Within PBEsol, the (001) face of TiTa$_6$W$_5$ (space group No. 71) (6.8 Å slab) is found to have an E$_{vac}$ − E$_F$ of 4.91 eV. The (100) face of Ba$_3$In$_2$Ge$_2$ (space group No. 71) (11.2 Å slab) was studied in r²SCAN, where its D(E) averaged from about 0.2 eV below to about 0.2 eV above E$_F$ equals 1.005 states/eV per atom. The (100) face of Ir$_3$CuZn$_4$ (space group No. 139) (10.5 Å slab) was studied in r²SCAN, where its D(E) averaged from about 0.2 eV below to about 0.2 eV above E$_F$ equals 0.403 states/eV per atom. The (10-10) face of Ni$_2$AgIn (space group No. 164) (5.8 Å slab) was studied in HSE06, where its theoretical VBM–CBM gap equals 0.00 eV. The (001) surface of Zr2TiRh3 (space group Immm) (21.9 Å film) was studied in SG4, where its D(E) averaged from about 0.2 eV below to about 0.2 eV above E$_F$ equals 0.543 states/eV per atom. Pb$_5$SnS$_4$Se$_2$ (space group No. 164) was studied in r²SCAN (remark: doubtful), where its direction-averaged hole mass m$_h$ (harmonic mean) equals 0.127 m₀. Within r²SCAN, TiAlN2 (space group R-3m) is found to have a volume per atom of 8.9 Å³/atom. The (110) surface of GaAlBi2 (space group I-42d) (6.7 Å film) was studied in PBEsol (remark: doubtful), where its E$_{vac}$ − E$_F$ equals 4.50 eV. As measured, AgBr0.75I0.25 (alloy, Fm-3m) has a band gap of 2.45 eV (4.2 K, analysis of the indirect optical absorption edge). ordered AgBr$_{0.75}$I$_{0.25}$ (space group No. 121) was studied in HSE06, where its theoretical largest energy gap near the Fermi level equals 2.427 eV and its theoretical occupied-unoccupied gap equals 2.427 eV. Within r²SCAN+rVV10, P substituting for Se (site 2 of 2) in Mo4S3Se2Te3 (space group Pm) (1 in 4) is found to have an a-axis lattice constant of 5.763 Å, a lattice constant b of 3.353 Å, a c-axis length of 13.29 Å, a ⟨d$_{NN}$⟩ (dopant site, 3-fold coordination) of 2.392 Å and a ΔV/V (per-atom volumes) of -1.465 %. Within AM05, a Ga-for-Pd substitution (GaPd) in PdTe$_2$ (space group No. 164) (1 out of 9) is found to have a D(E) averaged from about 0.4 eV below to about 0.4 eV above E$_F$ of 0.485 states/eV per atom. Within r²SCAN+D3(BJ)-ATM, the (001) surface of FrCdI3 (space group C2/m) (12.2 Å film) is found to have a theoretical direct band gap of 3.468 eV.